First-principles data

Cu6SnGe in Pmm2 (-0.8% uniaxial strain along [010]) was studied in DFT-PBE, where its volume per atom equals 13.8 A^3/atom.
Within DFT-r2SCAN, NbWCO in Pmma is found to have a volume per atom of 11.1 A^3/atom.
tin molybdenum sulfide (SnMoS<sub>4</sub>) in P-6m2 (+4.5% uniaxial deformation along [0001]) was studied in PBE+D3(BJ), where its volume per atom equals 20.3 A^3/atom.
Within MS2, RuCuAl in F-43m is found to have a volume per atom of 14.6 A^3/atom.
Within DFT-PBEsol, titanium(IV) oxide(B) in C2/m (+0.75% uniaxial deformation along [010]) is found to have a volume per atom of 11.9 A^3/atom. Measurements on unstrained TiO2 (P42/mnm) find a volume of 10.39 Å³/atom (diffraction).
Within PBE+U, strontium bismuth iron oxide (SrBi<sub>2</sub>Fe<sub>2</sub>O<sub>7</sub>) in R32 is found to have a volume per atom of 18.5 A^3/atom.
ordered Ge<sub>0.5</sub>Si<sub>0.5</sub>O<sub>2</sub> in P321 was studied in PET-MAD-S 1.6+D3(BJ) (machine-learned potential), where its volume per atom equals 16.3 A^3/atom.
Within vdW-DF-C09, PbCdSSe in R3m is found to have a volume per atom of 24.3 A^3/atom.
Within DFT-PBEsol, W<sub>6</sub>RhPt intermetallic in P4/mmm is found to have a volume per atom of 15.3 A^3/atom.
Within vdW-DF-C09, AlWN2 in P-3m1 is found to have a volume per atom of 9.3 A^3/atom.
AuAgIn<sub>3</sub> intermetallic in C2 was studied in MACE-MPA-0 (machine-learned potential), where its volume per atom equals 23.7 A^3/atom.
Within DFT-PBEsol, calcium aluminum silicide (CaAl<sub>2</sub>Si<sub>2</sub>) in P-3m1 ((0001) biaxial strain, ε = +3%) is found to have a volume per atom of 21.5 A^3/atom. In experiments on unstrained CaAl2Si2 (P-3m1), the volume is 21.11 Å³/atom (diffraction).
B2 nickel monoaluminide in Pm-3m ((001) biaxial strain, ε = +1%) was studied in MACE-MPA-0 (machine-learned potential), where its volume per atom equals 12.1 A^3/atom. Experimentally, unstrained NiAl (Pm-3m) has a volume of 11.96 Å³/atom (diffraction).
Within SevenNet-0 (machine-learned potential), KBe<sub>2</sub>BO<sub>3</sub>F<sub>2</sub> in R32 (geometry optimized from trigonal R32) is found to have a volume per atom of 12.3 A^3/atom. In experiments on it, the volume is 11.78 Å³/atom (diffraction).
Within r2SCAN+rVV10, Re2O4Cl5 in P1 is found to have a volume per atom of 21.3 A^3/atom. When Re2O4Cl5 (P1) is measured, the volume is 22.82 Å³/atom (diffraction).
BaAl<sub>2</sub> intermetallic in P4/nmm was studied in DFT-r2SCAN, where its volume per atom equals 29.5 A^3/atom.
Within SevenNet-l3i5 (machine-learned potential), magnesium copper phosphide (MgCuP) in Pnma is found to have a volume per atom of 14.9 A^3/atom.
magnesium zinc titanium oxide (MgZnTi<sub>2</sub>O<sub>6</sub>) in R3 was studied in DFT-PBE, where its volume per atom equals 10.6 A^3/atom.
NiAs<sub>2</sub>O<sub>6</sub> in P-31m was studied in r2SCAN+rVV10, where its volume per atom equals 9.6 A^3/atom.
tantalum germanide (TaGe) in P6<sub>3</sub>/mmc was studied in DFT (LDA), where its volume per atom equals 21.0 A^3/atom.
Within DFT-PBEsol, Ge<sub>2</sub>Si<sub>5</sub> in R3m is found to have a volume per atom of 20.7 A^3/atom.
Within DFT-PBEsol, NbMo2Se4 in C2/m (+2% uniaxial strain along [001]) is found to have a volume per atom of 18.4 A^3/atom.
Ca8ZnCuO10 in R-3m was studied in DFT-PBE, where its volume per atom equals 13.2 A^3/atom.
Sr4SSe3 in R-3m (-0.5% uniaxial strain along [11-20]) was studied in DFT-PBE, where its volume per atom equals 30.3 A^3/atom.
Within DFT-PBEsol, calcium iron nickel oxide (Ca<sub>2</sub>FeNiO<sub>6</sub>) in P4/mmm is found to have a volume per atom of 10.2 A^3/atom.
barium calcium niobium oxide (BaCaNb<sub>2</sub>O<sub>6</sub>) in P4mm was studied in DFT-PBE, where its volume per atom equals 13.7 A^3/atom.
Within PET-MAD-S 1.6 (machine-learned potential), AuSbS<sub>2</sub> in C2/m (pressurized to 1.5 GPa) is found to have a volume per atom of 20.9 A^3/atom.
Within DFT-PBE, magnesium iridium arsenide (MgIrAs<sub>2</sub>) in R3m is found to have a volume per atom of 24.0 A^3/atom.
K2As2SnS6 in P-3 (+1.5% uniaxial strain along [11-20]) was studied in DFT-PBEsol, where its volume per atom equals 25.4 A^3/atom. In experiments on unstrained K2As2SnS6 (P-3), the volume is 25.59 Å³/atom (293 K, diffraction).
CrSi2 in P6422 (at 3 GPa) was studied in PET-OMat-S+D3(BJ) (machine-learned potential), where its volume per atom equals 11.3 A^3/atom. Experiment gives CrSi2 (P6422) at ambient pressure a volume of 12.02 Å³/atom (diffraction).
sodium lithium magnesium fluoride (NaLiMg<sub>2</sub>F<sub>6</sub>) in Amm2 was studied in DFT-r2SCAN, where its volume per atom equals 10.2 A^3/atom.
Within r2SCAN+rVV10, cubic AlLaO3 in Pm-3m is found to have a volume per atom of 10.8 A^3/atom. In the lab, AlLaO3 (Pm-3m) shows a volume of 11.08 Å³/atom (diffraction).